Task: estimate the rVV10 result for V3HfCN3 in P4/mmm (on the lattice of Ti3HfCN3) (remark: doubtful).
Answer: net magnetic moment μ 0.01 μB/atom

Q: What does MVS give for monoclinic Br6MnRu in C2/m (under biaxial strain of -2.4% in the (010) plane)?
A: The net magnetic moment μ is 0.85 μB/atom.

Task: estimate the optB88-vdW result for K2BaIrO4 in I-4m2 (+2% biaxial strain in the (001) plane, other dimensions held).
Answer: net magnetic moment μ 0.00 μB/atom

Task: estimate the rev-vdW-DF2 result for trigonal NbS2Se4V2 in P3m1 (ferromagnetic) (remark: doubtful).
Answer: net magnetic moment μ 0.23 μB/atom

Q: What does revTPSS give for tetragonal Ga5Mn2 in P4/mbm?
A: The net magnetic moment μ is 0.63 μB/atom.
In the lab, it shows a saturation moment per atom of 0.3871 μB (magnetisation measurement).

Task: estimate the LDA result for tetragonal FeNi3 in I4/mmm (in the unit cell of Ni3Sn).
Answer: net magnetic moment μ 1.16 μB/atom
In the lab, unstrained Fe0.25Ni0.75 (Pm-3m) shows a saturation moment per atom of 1.22 μB (single crystal, 300 K, atomically ordered, volume magnetization).

Task: estimate the WC result for D019 Fe3Ga (collinear up-up-down state).
Answer: net magnetic moment μ 0.28 μB/atom

Q: What does PBEsol give for μ-Co7Nb6 (external pressure of 15 GPa)?
A: The net magnetic moment μ is 0.01 μB/atom.